{"compound": "tetragonal Zn2PdCoN", "space_group": "#123", "method": "HSE", "volume [Å³ per atom]": 12.1}
{"compound": "HfSSe", "space_group": "P3m1", "system": "at 6 GPa", "method": "HSE06+D3(BJ)", "volume [Å³ per atom]": 20.0}
{"compound": "cubic FeVSb", "space_group": "#216", "system": "+0.5% uniaxial strain along [001]", "method": "PET-OMat-S (machine-learned potential)", "volume [Å³ per atom]": 16.2}
{"compound": "tetragonal SnAlNaS4", "space_group": "#82", "method": "HSE", "volume [Å³ per atom]": 26.2}
{"compound": "Au3Ag", "space_group": "Pmm2", "system": "at 1.5 GPa", "method": "r2SCAN-L", "volume [Å³ per atom]": 17.8}
{"compound": "monoclinic Zn3BeSe4", "space_group": "#6", "system": "+0.8% biaxial strain in the (010) plane", "method": "r²SCAN", "volume [Å³ per atom]": 21.5}
{"compound": "3C-carborundum", "system": "+3% biaxial strain in the (111) plane", "method": "GFN1-xTB (tight binding)", "volume [Å³ per atom]": 11.8, "expt.": "unstrained SiC (F-43m): volume = 10.35 Å³/atom (diffraction)"}
{"compound": "trigonal Ta2TiSiC4", "space_group": "#156", "method": "HSE", "volume [Å³ per atom]": 12.8}
{"compound": "Zr3Rh2In3", "space_group": "P-62m", "method": "MS2", "volume [Å³ per atom]": 19.7}
{"compound": "orthorhombic ScYN2", "space_group": "#59", "system": "+0.75% biaxial strain in the (001) plane", "method": "PET-OMat-S+D3(BJ) (machine-learned potential)", "volume [Å³ per atom]": 13.0}
{"compound": "Ba2OsO6", "space_group": "P-3m1", "method": "optB86b-vdW", "volume [Å³ per atom]": 14.1}
{"compound": "cubic calcium difluoride", "space_group": "#225", "system": "started as fluorite", "method": "r²SCAN", "volume [Å³ per atom]": 13.5, "expt.": "volume = 13.59 Å³/atom (298 K, diffraction)"}
{"compound": "cubic GaAu2Mn", "space_group": "#225", "system": "-1.2% uniaxial strain along [110]", "method": "MACE-MPA-0 (machine-learned potential)", "volume [Å³ per atom]": 16.7}
{"compound": "tetragonal Co3MoTi4", "space_group": "#123", "method": "PET-OMat-S (machine-learned potential)", "volume [Å³ per atom]": 13.9}
{"compound": "tetragonal Ta2HfO4", "space_group": "#141", "method": "HSE", "volume [Å³ per atom]": 11.0}
{"compound": "Ba3Lu2O7", "space_group": "I4/mmm", "system": "+1% biaxial strain in the (110) plane", "method": "r2SCAN+D3(BJ)-ATM", "volume [Å³ per atom]": 16.8}